{"formula": "GaTe (gallium telluride)", "case": "2D sheet, lattice fixed to that of GaSe", "xc": "DFT (PBEsol)", "computed electronic band gap [eV]": 0.53}
{"formula": "GeSb2Se4", "case": "sheet", "xc": "DFT (PBEsol)", "remark": "doubtful: the gap is so narrow that the bands may be crossed or inverted", "computed electronic band gap [eV]": 0.04}
{"formula": "ZrSSe", "sg": "P3m1, No. 156", "xc": "DFT-LDA", "computed electronic band gap [eV]": 0.24, "observed": "ZrSSe (alloy, P-3m1): band gap 1.32 eV (optical absorption)"}
{"formula": "NbVO5", "sg": "Cm", "case": "-3.6% biaxial strain in the (001) plane, other dimensions held", "xc": "HSE06+D3(BJ)-ATM", "computed electronic band gap [eV]": 3.24}
{"formula": "RbSnBr2I", "sg": "P4/mmm, No. 123", "xc": "DFT (PBEsol)", "computed electronic band gap [eV]": 0.29}
{"formula": "MgHg3Zn2S6", "sg": "P3m1, No. 156", "xc": "GLLB-SC", "computed electronic band gap [eV]": 1.15}
{"formula": "MgZn2Te3", "sg": "P-4m2, No. 115", "case": "applied [100]–[001] shear of +4.5%", "xc": "HSE06@PBE", "computed electronic band gap [eV]": 2.27}
{"formula": "RhGe (rhodium germanide)", "sg": "Pm-3m, No. 221", "xc": "DFT (PBE)", "computed electronic band gap [eV]": 0.00, "observed": "RhGe (P213): band gap 0 eV (a metal, no gap)"}
{"formula": "Mo5Cr2", "sg": "Fmmm, No. 69", "case": "+2% (001) biaxial strain", "xc": "revPBE", "computed electronic band gap [eV]": 0.00}
{"formula": "rutile GeO2", "sg": "P42/mnm", "case": "started as rutile", "xc": "PW91", "computed electronic band gap [eV]": 1.46, "observed": "band gap 4.6 eV (rutile, single crystal, spectroscopic ellipsometry)"}
{"formula": "SnSi2C3", "sg": "P3m1, No. 156", "xc": "HSE06@PBE", "computed electronic band gap [eV]": 1.56}
{"formula": "AgCu4As3S4", "sg": "Pm, No. 6", "xc": "r2SCAN meta-GGA", "computed electronic band gap [eV]": 0.00}
{"formula": "CdCo2SnO6", "sg": "R3, No. 146", "xc": "HSEsol", "computed electronic band gap [eV]": 3.19}
{"formula": "MoSeTe", "sg": "R3m, No. 160", "case": "ε_biax = +2.4% in the (0001) plane, all other strains zero", "xc": "HSE06@PBE", "computed electronic band gap [eV]": 0.94}
{"formula": "Cs2PdI6", "sg": "I4/mmm, No. 139", "case": "-1% (001) biaxial strain", "xc": "HSE06@PBE", "computed electronic band gap [eV]": 0.76}
{"formula": "SnGeSi4N8", "sg": "Pm", "case": "+3% uniaxial strain along [001]", "xc": "HSE06@PBE", "computed electronic band gap [eV]": 4.05}
{"formula": "B1 lead telluride", "xc": "DFT (PBEsol)", "computed electronic band gap [eV]": 0.61, "observed": "band gap 0.29 eV (cubic, 300 K)"}
{"formula": "InGaO3", "sg": "R3c, No. 161", "case": "under uniaxial strain of +1.6% in the [11-20] direction", "xc": "DFT (PBEsol)", "computed electronic band gap [eV]": 1.64, "observed": "unstrained InGaO3 (β-Ga2O3 type, C2/m): band gap 3.3 eV (approximate)"}
{"formula": "Pb2HfSnO6", "sg": "P4mm", "case": "+1% biaxial strain in the (001) plane", "xc": "HSE06@PBE", "computed electronic band gap [eV]": 3.56}
{"formula": "SiS2", "sg": "P6222", "xc": "HSE06@PBE", "computed electronic band gap [eV]": 3.14}
{"formula": "Hf2S2SeTe", "case": "2D sheet, +2.4% in-plane biaxial strain", "xc": "DFT (PBEsol)", "computed electronic band gap [eV]": 0.20}
{"formula": "Ba2PbO4 (barium orthoplumbate)", "sg": "Pbam, No. 55", "case": "lattice fixed to that of Sr2PbO4", "xc": "PBE0@PBE", "computed electronic band gap [eV]": 3.41, "observed": "unstrained Ba2PbO4 (I4/mmm): band gap 1.45 eV (powder, diffuse reflectance)"}
{"formula": "GeBi2Te4", "case": "2D sheet", "xc": "PW91", "computed electronic band gap [eV]": 0.99}
{"formula": "W4S5Se3", "sg": "Cm, No. 8", "case": "Cm chemical order, 50% hetero-pairs", "xc": "r²SCAN+D3(BJ)", "computed electronic band gap [eV]": 1.06}